{"compound": "GaB2NAs2", "space_group": "P3m1", "method": "r²SCAN", "computed direct band gap [eV]": 0.255}
{"compound": "GaHg2CsTe4", "space_group": "I222", "method": "PET-OMat-S (machine-learned potential)", "remark": "without LO-TO splitting", "maximum zone-center phonon frequency (no LO-TO splitting) [cm-1]": 195}
{"compound": "rocksalt zinc telluride", "space_group": "Fm-3m", "method": "r²SCAN", "density of states within about 0.2 eV of the Fermi energy [states/eV per atom]": 0.466, "⟨v_F⟩ [10⁵ m/s]": 6.197, "Voigt–Reuss–Hill shear modulus [GPa]": 27.04, "Young's modulus (Voigt–Reuss–Hill average) [GPa]": 70.77, "elastic tensor component C11 [GPa]": 103.7, "elastic tensor component C12 [GPa]": 40.74, "experimental value": "ZnTe (F-43m): shear modulus = 23.4 GPa, Young's modulus = 61.1 GPa"}
{"compound": "V2Ta", "space_group": "Cmmm", "method": "SevenNet-l3i5 (machine-learned potential)", "E_f [eV per atom]": -0.02}
{"compound": "Ag3NiRh2", "space_group": "C2/m", "method": "MACE-MPA-0 (machine-learned potential)", "lowest zone-center optical phonon frequency (negative if imaginary) [cm-1]": 74.97}
{"compound": "Sc3GeN2", "space_group": "P63/mmc", "system": "at 6 GPa", "method": "PET-MAD-S 1.6 (machine-learned potential)", "volume [Å3/atom]": 13.3}
{"compound": "Al2GaSb3", "space_group": "P3m1", "method": "PET-OMat-S (machine-learned potential)", "elastic tensor component C44 [GPa]": 24.04, "Voigt-Reuss-Hill Poisson ratio ν_VRH": 0.247, "H_V (empirical estimate) [GPa]": 4.211, "v_L (polycrystal) [km/s]": 4.303, "shear sound speed (polycrystalline) [km/s]": 2.494, "elastic Debye temperature θ_D [K]": 264.7}
{"compound": "ZnAg2SiS2Te2", "space_group": "Pm", "method": "r²SCAN", "total energy with respect to the Fmm2-ordered phase [meV/atom]": -1.256}
{"compound": "CdMnTi2C", "space_group": "P4/mmm", "method": "PBEsol", "elastic tensor component C33 [GPa]": 395.0, "elastic tensor component C44 [GPa]": 91.00, "highest zone-center phonon frequency of the computed cell [cm-1]": 807.5, "Voigt-Reuss-Hill Poisson ratio ν_VRH": 0.283, "v_L (polycrystal) [km/s]": 6.691, "shear sound speed (polycrystalline) [km/s]": 3.678}
{"compound": "Be2STe", "space_group": "I-42d", "method": "r²SCAN+rVV10", "E_f [eV per atom]": -0.81}
{"compound": "HfRh10Ge5", "space_group": "Pm", "method": "MS-PBEl", "remark": "doubtful: it includes the strain energy of another functional's geometry", "E_f [eV per atom]": -0.64}
{"compound": "SnMn4C2As", "space_group": "P-6m2", "method": "LDA", "remark": "not the ground state", "E_f [eV per atom]": -0.05}
{"compound": "MgRuCo2C", "space_group": "P4/mmm", "system": "+3% biaxial strain in the (001) plane", "method": "PBEsol", "density of states within about 0.2 eV of the Fermi energy [states/eV per atom]": 0.966, "spin polarisation of the electronic states near the Fermi level [%]": -73.17, "largest on-site spin moment [Bohr magnetons]": 0.947, "spin-orbit-induced magnetic anisotropy energy (positive for an easy axis) [meV/atom]": -0.070, "magnetocrystalline anisotropy energy density (positive for an easy axis) [MJ/m³]": -0.949, "element-resolved orbital moment for the most magnetic element [Bohr magnetons]": 0.023}
{"compound": "InGa2AlSb4", "space_group": "I-4", "method": "LDA", "volume [Å3/atom]": 29.1}
{"compound": "PtTi3S8", "space_group": "R-3m", "system": "at 1.5 GPa", "method": "r²SCAN+D3(BJ)", "computed E_gap [eV]": 0.24}
{"compound": "SO3", "space_group": "P21/c", "system": "+3% biaxial strain in the (001) plane", "method": "rev-vdW-DF2", "median photon energy of the optical transitions [eV]": 10.05, "strain energy E_s [meV/atom]": 2.076, "average of the two in-plane principal stresses (tension taken as positive) [GPa]": 1.195}
{"compound": "Rh2CoPtAl4", "space_group": "R-3m", "method": "MACE-MPA-0 (machine-learned potential)", "remark": "without LO-TO splitting", "maximum zone-center phonon frequency (no LO-TO splitting) [cm-1]": 319}
{"compound": "Pt4Si5", "space_group": "I4/mmm", "method": "optB88-vdW", "density of states within about 0.2 eV of the Fermi energy [states/eV per atom]": 0.484}
{"compound": "Al5AgCo", "space_group": "R3m", "method": "PBEsol", "remark": "doubtful: two programs disagree under PBEsol", "density of states within about 0.2 eV of the Fermi energy [states/eV per atom]": 0.449, "largest on-site spin moment [Bohr magnetons]": 0.525}
{"compound": "ZnPbSSe", "space_group": "R3m", "method": "r²SCAN+rVV10", "volume [Å3/atom]": 27.2}
{"compound": "NiPd2WGe2", "space_group": "P-4m2", "method": "r²SCAN", "density of states within about 0.2 eV of the Fermi energy [states/eV per atom]": 0.963}
{"compound": "CSi5", "space_group": "R32", "method": "N12", "volume [Å3/atom]": 15.3}
{"compound": "CO2", "space_group": "P42/mnm", "system": "at 3 GPa", "method": "SevenNet-0+D3(BJ) (machine-learned potential)", "remark": "without LO-TO splitting", "maximum zone-center phonon frequency (no LO-TO splitting) [cm-1]": 2329, "experimental value": "CO2 (alpha-CO2 (cubic), Pa-3): highest zone-centre phonon = 2344 cm⁻¹ (film, 65 K, infrared transmission spectroscopy)"}
{"compound": "Ga2Al2ScN5", "space_group": "I-4m2", "system": "-0.5% biaxial strain in the (001) plane", "method": "MACE-MPA-0+D3(BJ) (machine-learned potential)", "strain energy E_s [meV/atom]": 0.356, "average of the two in-plane principal stresses (tension taken as positive) [GPa]": -0.991}
{"compound": "Al3B4N6As", "space_group": "R3m", "system": "+0.8% biaxial strain in the (0001) plane", "method": "r²SCAN", "density of states within about 0.4 eV of the Fermi energy [states/eV per atom]": 0.049, "strain energy E_s [meV/atom]": 1.700, "average of the two in-plane principal stresses (tension taken as positive) [GPa]": 4.151}
{"compound": "In3Ga3P5As", "space_group": "P3m1", "system": "+2% uniaxial strain along [1-100], other dimensions held", "method": "HSE06@PBE", "computed direct band gap [eV]": 1.151}
{"compound": "C3H12GaN", "space_group": "R3m", "method": "HSE06+D3", "volume [Å3/atom]": 9.3, "experimental value": "volume = 9.78 Å³/atom (150 K, diffraction)"}
{"compound": "Cu2Cr3TaS8", "space_group": "R-3m", "system": "spins up-up-down", "method": "r²SCAN", "density of states within about 0.4 eV of the Fermi energy [states/eV per atom]": 0.098, "spin polarisation of the electronic states near the Fermi level [%]": 4.40, "largest on-site spin moment [Bohr magnetons]": 2.697, "relative energy (ferromagnetic start = 0) [meV per Cr atom]": 18.70}
{"compound": "Hf2TiZr3Ge4", "space_group": "Amm2", "method": "PBEsol", "density of states within about 0.2 eV of the Fermi energy [states/eV per atom]": 0.779}
{"compound": "CaMoO4 (calcium molybdate)", "space_group": "P4/nbm", "method": "HSE06", "strong-absorption edge at α = 10 × 10⁴ cm⁻¹ [eV]": 5.105, "R(589 nm) [%]": 13.04, "index of refraction at 589 nm": 2.130, "absorption index k at 589 nm": 0.000, "index of refraction at 193 nm": 2.098, "absorption index k at 193 nm": 1.413, "experimental value": "CaMoO4 (powellite, tetragonal, I41/a): refractive index = 1.974 (at 589 nm)"}
{"compound": "Sn3Si3C4Ge2", "space_group": "Cm", "system": "-0.8% biaxial strain in the (001) plane", "method": "PBEsol", "volume [Å3/atom]": 16.2}
{"compound": "C16H22Br6F2N2Si", "space_group": "P-1", "method": "SevenNet-l3i5+D3(BJ) (machine-learned potential)", "remark": "without LO-TO splitting", "maximum zone-center phonon frequency (no LO-TO splitting) [cm-1]": 3188}